DFT results

[PET-OMat-S (machine-learned potential)] sodium germanate (Na2GeO3) (Cmc2_1), -3% (001) biaxial strain: volume per atom = 14.0 Å³ per atom; vs experiment: unstrained Na2GeO3 (Cmc21): volume = 13.78 Å³/atom (diffraction)
[DFT-PBEsol] SnPb3S4 (P4/mmm): volume per atom = 25.2 Å³ per atom
[PET-OMat-S (machine-learned potential)] NbTaK2O6 (Pm), uniaxial strain ε = +1.5% along [001]: volume per atom = 13.4 Å³ per atom
[PET-OMat-S (machine-learned potential)] L12 AgAu3: volume per atom = 17.9 Å³ per atom
[SevenNet-l3i5 (machine-learned potential)] AsTe (Fm-3m), +0.5% (001) biaxial strain: volume per atom = 26.4 Å³ per atom
[DFT-r2SCAN] SnSi3Ge4 (Cm), +0.8% (001) biaxial strain: volume per atom = 23.3 Å³ per atom
[rigid-ion Morse (force field)] rhombohedral barium titanate, -3% (0001) biaxial strain (remark: doubtful): volume per atom = 12.2 Å³ per atom; vs experiment: unstrained BaTiO3 (R3m): volume = 12.84 Å³/atom (diffraction)
[SevenNet-l3i5+D3(BJ) (machine-learned potential)] SiZr2GeO8 (Pmm2), at a pressure of 1 GPa: volume per atom = 10.4 Å³ per atom
[PBE+D3(BJ)] Al3PAs2 (P3m1), +1.2% (0001) biaxial strain: volume per atom = 22.3 Å³ per atom
[PET-OMAD-S+D3(BJ) (machine-learned potential)] PdNaCsI2Br4 (I-4m2), at a pressure of 1.5 GPa: volume per atom = 28.7 Å³ per atom
[DFT-PBE] SnGeO3 (C2/c): volume per atom = 15.4 Å³ per atom
[DFT-PBE] InGa3Sb4 (Amm2): volume per atom = 31.6 Å³ per atom